Simulation summary

HSE12s predicts that substitutional chromium on the vanadium site (Cr_V) (8-fold site) in SnV₇ in I4/mmm (1 in every 28 substituted) has a mean density of states in a window of roughly ±0.4 eV centred on E_F of 0.753 states/eV per atom.

As measured, Zn0.75Mg0.25S (alloy, P63mc) has a band gap of 3.95 eV (film, 300 K, optical transmission). DSH predicts that Zn₃MgS₄ in Pmm2 has a theoretical largest energy gap near the Fermi level of 4.101 eV and a theoretical HOMO-LUMO gap of 4.101 eV.

hybrid DFT (HSE06) predicts that substitutional fluorine on the oxygen site (FO) in AgRbO₂ in Pmmm (1 in every 16 substituted) has a ΔE_sub of -1.74 eV.

hybrid DFT (HSE06) predicts that the (100) surface of Ru₂PuSi₂ in I4/mmm (4.1 Å slab) (remark: doubtful: it includes the strain energy of another functional's geometry) has a surface energy γ of 2.30 J/m2.

hybrid DFT (HSE06) predicts that substitutional cadmium on the copper site (CdCu) in ZnCu₂I₄ in I4̄2m (1 in every 10 substituted) (remark: doubtful: it includes the strain energy of another functional's geometry) has a ΔE_sub of 1.03 eV.

DFT (r2SCAN) predicts that the (100) surface of Hg2Zn3Te5 in I-4m2 (6.6 Å film) has an IP of 5.08 eV.

DFT (r2SCAN) gives a neutral Ca vacancy (next to 3 Ca, 12 Ni and 1 Y) in Ca3YNi8 in Cm (36-atom cell, from the pure elements) a ΔE_f of 0.71 eV.

SCAN predicts that substitutional palladium on the platinum site (PdPt) (site 1 of 3) in Pt₄Zr₃ in R3̄ (1 in every 16 substituted) (remark: doubtful: it includes the strain energy of another functional's geometry) has a ΔE_sub of 0.68 eV.

hybrid DFT (HSE06) predicts that neutral carbon in an interstitial position (Cᵢ) in InPt₂ScSr in I4̄m2 (25-atom supercell, elemental reference states) (remark: doubtful: it includes the strain energy of another functional's geometry) has a ΔE_f of 1.75 eV.

DFT (PBEsol) predicts that the (110) surface of NiCo₂Fe in P4mm (7.0 Å slab) has a total magnetic moment per atom of 1.72 μB/atom.

DFT-LDA predicts that the neutral chlorine self-interstitial (Clᵢ) in IrNaRb₂Cl₆ in I4/m (30-atom supercell, elemental reference states) has a ΔE_f of 0.49 eV.

DFT-LDA gives the (100) surface of Cd2HgSSe2 in I-4m2 (8.5 Å film) an IP of 5.76 eV.